Experiment gives BeS (F-43m) a band gap of 5.5 eV. Calculations on zinc-blende BeS (space group F-43m) with HSE06 yield a theoretical energy band gap of 4.10 eV. Measurements on unstrained PbO2 (β, P42/mnm) find an optical gap of 1.7 eV. With SOGGA, we obtain for beta-plumbic oxide (space group P42/mnm) (+0.75% strain applied along the [100] axis) a theoretical energy band gap of 0.00 eV. With HSE06, we obtain for MgSc2Pt2 (space group Immm) a theoretical energy band gap of 0.00 eV. With HSE06, we obtain for Ba2Ca2P2O (space group I4/mmm) a theoretical energy band gap of 1.14 eV. Experimentally, N2 (Pa-3) has an optical gap of 8.5 eV (film, 6 K, VUV absorption). Calculations on α-N (space group Pa-3) (at 2 GPa) with DD-RSH-CAM yield a theoretical energy band gap of 14.14 eV. In the lab, unstrained CdSiAs2 (chalcopyrite, I-42d) shows a band gap of 1.55 eV. Calculations on chalcopyrite CdSiAs2 (space group I-42d) (+2% biaxial strain in the (100) plane) with HSE06 yield a theoretical energy band gap of 1.29 eV. Calculations on Sc3SbBi2 (space group P-3m1) (keeping the Y3SbBi2 lattice) with HSE03+SOC yield a theoretical energy band gap of 0.00 eV. In experiments on BeTe (zinc blende, F-43m) at ambient pressure, the band gap is 2.8 eV (300 K, indirect, optical reflection). With GLLB-SC, we obtain for wurtzite beryllium telluride (under 4 GPa pressure) a theoretical energy band gap of 3.24 eV.